revPBE run on CaAl2Si2-type BaMg2As2 (space group P-3m1) finished: calculated band gap = 1.2 eV
r2SCAN run on tetragonal ThSbTe (space group P4/nmm) finished: D_calc = 8.802 g/cm^3, avg. NN distance r_NN = 3.242 Å, unit-cell edge length a = 4.450 Å, c-axis lattice parameter = 9.175 Å, mean distance d_avg of the 8 nearest atoms from the Sb site = 3.214 Å
PBE run on orthorhombic SrRuO3 (space group Imma) finished: cell volume per atom = 12 A^3/atom [lab value: SrRuO3 (Pnma): volume 12.08 Å³/atom (diffraction)]
HSE06 run on B2 CoSi finished: magnetic moment = 0.5 μB/atom
PBE+D3(BJ) run on tetragonal MgHfO3 (space group P4mm), cell parameters taken from MgTiO3 finished: avg. NN distance r_NN = 1.975 Å, mean distance d_avg of the 5 nearest atoms from the Hf site = 1.972 Å
PBE run on AgIn (space group R-3m) finished: N(E) within ~0.2 eV of E_F = 0.349 states/eV per atom
TPSS run on cubic Ta2MoOs (space group Fm-3m) finished: N(E) within ~0.2 eV of E_F = 0.267 states/eV per atom, average v_F = 5.205 10⁵ m/s
PBEsol run on tetragonal Sr2CoVO6 (space group P4/mmm), 4 GPa finished: cell volume per atom = 11 A^3/atom
PBE+D3(BJ) run on hexagonal Hg6PAs (space group P-6m2), 0.5 GPa finished: calculated band gap = 0.0 eV
vdW-DF-C09 run on La2FeNiGa4 (space group Amm2), +3.6% biaxial strain in the (001) plane, other dimensions held finished: magnetic moment = 0.3 μB/atom
PBE0@PBE run on SnPt2S2Te3Se, freestanding sheet, uniaxial Δa/a_0 = +2.4%, with a the shortest lattice vector (remark: doubtful) finished: ionization potential (IP) = 6.1 eV
HSE06@PBE run on tetragonal HfSn3O6 (space group P4/mmm), 6 GPa finished: calculated band gap = 2.8 eV